First-principles data

GeP$_8$Sn$_3$Sr$_8$ in P1, No. 1, in the unit cell of Ba$_8$Sn$_3$GeP$_8$ by DFT (PBEsol) (remark: doubtful) -> mean electron effective mass 0.47 m_e
MoRh$_6$Sn in P4/mmm, No. 123 by SevenNet-0 (machine-learned potential) -> volume 15.1 Å³/atom
Ag$_2$HfRb$_2$Se$_4$ in C222, No. 21 by r2SCAN meta-GGA -> median energy of the optical transitions 5.704 eV
CsPbI3 in Cmcm by GW (G0W0@r2SCAN) -> theoretical band gap 3.70 eV
CdAg3 in P63/mmc, +1.5% biaxial strain in the (0001) plane, other dimensions held by r2SCAN meta-GGA -> mean distance to the nearest neighbour 2.954 Å, shortest distance from Ag to its first shell of neighbours 2.947 Å, longest distance from Ag to its first shell of neighbours 3.002 Å
Cl$_6$IrKLi in P312, No. 149 by MACE-MPA-0 (machine-learned potential) -> lowest optical phonon at the zone centre (negative if imaginary) 47.57 cm⁻¹
Ba4SrMgN2Bi2 in Cmmm by WC (remark: doubtful: it includes the strain energy of another functional's geometry) -> formation energy -0.83 eV/atom
C$_{10}$H$_6$F$_6$N$_2$O$_2$ in P$\bar{1}$, No. 2, P = 6 GPa by r2SCAN+D4 (remark: doubtful: the cell isn't fully relaxed) -> mean electron effective mass 1.66 m_e
wurtzite-derived beta-CuGaO$_2$ by r2SCAN meta-GGA -> longest distance from O to its first shell of neighbours 2.216 Å
CTe$_2$ in Pnma, No. 62 by HSE06+D3 -> theoretical band gap 1.60 eV
Hf6PtSn in R-3 by r2SCAN meta-GGA -> volume 20.4 Å³/atom
AuSbTe in C2/c by PET-OMAD-S (machine-learned potential) (remark: doubtful: it relaxed to a cell whose proportions differ from the given one's by over 8%; without LO-TO splitting) -> highest zone-center phonon frequency 159 cm-1; vs lab value: highest zone-centre phonon 159 cm⁻¹ (micro-Raman)